Measurements on ZrAs2 (Pnma) find a = 6.801, b = 3.688, c = 9.033 Å (orthorhombic PbCl2-type, Pnma setting, quoted from earlier crystallographic work, on the paper's own axes). DFT (PBE) gives ZrAs2 (zirconium diarsenide) (Pnma) a lattice constant a of 6.853 Å, a lattice constant b of 3.717 Å and a lattice constant c of 9.122 Å. r2SCAN meta-GGA gives InAlS3 (R3c) a lattice constant a of 6.320 Å and a lattice constant c of 16.90 Å. DFT (PBE) predicts that selenium-site arsenic in MgZnSSe (Pmm2) (1-in-8 replacement) has a lattice constant a of 3.967 Å, a lattice constant b of 4.071 Å, a lattice constant c of 5.795 Å, a mean distance from the doped site to its 4 nearest neighbours of 2.539 Å and a change in volume per atom of 0.191 %. DFT (PBEsol) predicts that rhodium-site palladium in Ti2Ru3RhAl2 (P4/mmm) (1-in-4 replacement) has a lattice constant a of 3.043 Å, a lattice constant c of 11.97 Å, a mean distance from the doped site to its 14 nearest neighbours of 2.845 Å and a change in volume per atom of 0.401 %. DFT (PBE) gives In2GaP2As (Cm) a lattice constant a of 18.14 Å, a lattice constant b of 4.156 Å, a lattice constant c of 8.329 Å, a density of 4.740 g/cm³, a mean distance to the nearest neighbour of 2.487 Å and a β of the conventional cell of 103.2 °. r2SCAN meta-GGA gives oxygen-site nitrogen in ZnO (zinc monoxide) (F-43m) (6.25% N doping) a lattice constant a of 4.561 Å, a mean distance from the doped site to its 4 nearest neighbours of 1.929 Å and a change in volume per atom of -0.204 %. DFT (PBE) gives zinc-site iron (site 2 of 3) in ordered Cd0.5Zn0.5O (P3m1) (1-in-9 replacement) a lattice constant a of 3.423 Å, a lattice constant c of 17.24 Å, a mean distance from the doped site to its 4 nearest neighbours of 1.952 Å and a change in volume per atom of 0.337 %. DFT (PBEsol) predicts that HfTiN2 (P2/m) has a lattice constant a of 5.340 Å, a lattice constant b of 3.094 Å, a lattice constant c of 7.559 Å, a density of 10.15 g/cm³, a mean distance to the nearest neighbour of 2.146 Å and a β of the conventional cell of 90.22 °. DFT (PBE) predicts that a two-dimensional (2D) nanosheet of GeP (germanium monophosphide) has a lattice constant a of 3.659 Å, a lattice constant b of 21.47 Å and a height between the outermost atoms of 4.978 Å. DFT (PBEsol) predicts that Sb substituting for Ge in SnGeS4 (I-4) (1 in 5) has a lattice constant a of 5.722 Å, a lattice constant c of 9.568 Å, a mean distance from the doped site to its 4 nearest neighbours of 2.502 Å and a change in volume per atom of 2.678 %. DFT (PBE) predicts that P substituting for Si (site 5 of 8) in GeSi2 (Cm) (6.25% P) has a lattice constant a of 20.25 Å, a lattice constant b of 3.926 Å, a lattice constant c of 6.818 Å, a mean distance from the doped site to its 4 nearest neighbours of 2.399 Å and a change in volume per atom of -0.730 %. DFT (PBE) predicts that boron-site zinc in InBP2 (P-4m2) (1-in-8 replacement) has a lattice constant a of 3.641 Å, a lattice constant c of 5.617 Å, a mean distance from the doped site to its 4 nearest neighbours of 2.417 Å and a change in volume per atom of 3.024 %.